[r2SCAN] LaPdPb (P-6m2), using the LaPdGa cell parameters: calculated electronic band gap = 0.00 eV
[PBEsol] FeTe (Fm-3m), on the lattice of GaTe: calculated electronic band gap = 0.00 eV
[RPA@PBEsol] MnRhPdGa (F-43m) (remark: doubtful: it includes the strain energy of another functional's geometry): ΔHf = -0.60 eV/atom
[r2SCAN] L12 TiCo3 (Pm-3m), uniaxially strained by +1.5% along [111], zero transverse strain (remark: doubtful): DOS within ~0.2 eV of EF = 0.840 states/eV per atom, mean Fermi velocity ⟨vF⟩ = 2.759 10⁵ m/s, spin polarization near the Fermi level = -92.44 %, largest single-site spin moment (m_max) = 1.292 μB, strain energy = 2.668 meV/atom, uniaxial stress (tension positive) = 5.478 GPa
[r2SCAN] Mg3NbO4 (Cmmm): DOS within ~0.4 eV of EF = 0.307 states/eV per atom, GH = 117.6 GPa, E_VRH = 291.6 GPa, Poisson's ratio from the Hill-averaged bulk and shear moduli = 0.239, polycrystalline longitudinal sound velocity = 8.397 km s⁻¹, polycrystalline shear wave velocity = 4.917 km s⁻¹
[LDA] CaF2 (Fm-3m), -3% biaxial strain in the (110) plane: calculated smallest valence-to-conduction band gap at the same k-point = 7.198 eV [experiment: unstrained CaF2 (Fm-3m): smallest direct gap = 12.1 eV (far-UV reflectance)]
[PBEsol] BaLa4Y4 (I4/mmm): cell volume per atom = 34.1 A^3/atom
[HSE06] Si5Ge2Sn3 (Imm2): calculated smallest valence-to-conduction band gap at the same k-point = 0.506 eV
[PBEsol+DMFT] Fe10CoNi (P-1): largest screened d-shell local moment in the paramagnetic phase = 2.043 μB, largest equal-time local magnetic moment of any d shell = 2.485 μB
[PBEsol+DMFT] gamma′-AlCo3, (001) in-plane biaxial strain of +1.5%: largest screened d-shell local moment in the paramagnetic phase = 0.645 μB, largest equal-time local magnetic moment of any d shell = 1.532 μB, mass enhancement m*/m = 1.998
[r2SCAN] Ag2CoSiTe4 (I-42m), (001) in-plane biaxial strain of +1.6%: largest single-site spin moment (m_max) = 2.325 μB, strain energy = 2.234 meV/atom, direction-averaged in-plane stress σip (positive for tension) = 0.793 GPa
[HSE06] CuHgAlSe3 (Cm): calculated smallest valence-to-conduction band gap at the same k-point = 0.932 eV
[optB88-vdW] GaBPAs (R3m): calculated electronic band gap = 0.89 eV
[r2SCAN+D3(BJ)] AlGa3TeSeS2 (P1), P1 order with 50% unlike pairs: hole effective mass (harmonic mean over directions) = 0.466 m_e, configurational energy (Cm ordering taken as zero) = 14.98 meV/atom
[PBEsol] ZrTa2Fe3 (P4/mmm), spins alternating (110) planes: cell volume per atom = 14.4 A^3/atom
[r2SCAN] CdZr3O (Cmcm): Debye temperature ΘD from the average sound velocity = 389.6 K
[PBEsol] Co4Ni (Immm), -1% biaxial strain in the (100) plane: a-axis length = 2.453 Å, b-axis lattice constant = 3.450 Å, length of lattice vector c = 12.08 Å, crystal density = 9.563 g/cm^3, mean distance to the closest neighbouring atom = 2.404 Å, shortest center-to-vertex distance in the Ni coordination polyhedron = 2.414 Å
[PBEsol] HgZn3S2Se2 (R3m): ΔHf = -0.57 eV/atom
[HSE06] BeCu2GeS4 (I-4): ΔHf = -0.63 eV/atom
[r2SCAN] MgZrSi2O7 (C2): ΔHf = -3.27 eV/atom
[HSE06] Li2EuGeS4 (I-42m), (100) in-plane biaxial strain of +1.5%: magnetic moment per atom = 0.88 μ_B/atom
[HSE06] MgCdBe2Te4 (P3m1): calculated electronic band gap = 2.41 eV
[PBEsol] Ni3Pd (Imm2): cell volume per atom = 11.6 A^3/atom
[PBEsol+D3(BJ)] zinc-blende indium nitride: ΔHf = -0.19 eV/atom [experiment: InN (P63mc): formation enthalpy = -4.8 kcal/mol, or -0.104 eV/atom (298 K)]